PBE gives CsBiO2 (C2/c) a mean distance from the Cs site to its 6 nearest neighbours of 3.215 Å.
MS2 predicts that cubic STO ((110) in-plane biaxial strain of +0.8%) has an energy relative to the unstrained cell of 1.545 meV/atom and a mean in-plane stress, positive in tension of 2.980 GPa.
RPBE+U predicts that ordered NbW0.5Mo0.5O4 (C2/m) ((100) in-plane biaxial strain of +2.4%) has a computed band gap of 0.0 eV.
PBE predicts that rhombohedral double perovskite Ba2BiTaO6 ((10-10) in-plane biaxial strain of +0.8%) (remark: doubtful: the cells may differ in a second way, such as a distortion that only some of them made, so their differences needn't come from the stated change) has a volume of 16 Å³ per atom.
Stillinger-Weber (force field) predicts that Hg6S3Se2Te (Cm) has a volume of 27 Å³ per atom.
vdW-DF-cx predicts that ordered Mg0.5Zn0.5O (Cm) (remark: doubtful: it includes the strain energy of another functional's geometry) has a formation energy of -2.2 eV per atom.
RPBE gives MgCAg3 (Pm-3m) a formation energy of 0.5 eV per atom.
PBE predicts that altaite (lead(II) telluride) (remark: without LO-TO splitting) has a highest zone-center phonon frequency of 30 cm⁻¹. Measurements on it find a highest zone-centre phonon of 31.69 cm⁻¹ (300 K, zone-centre TO phonon).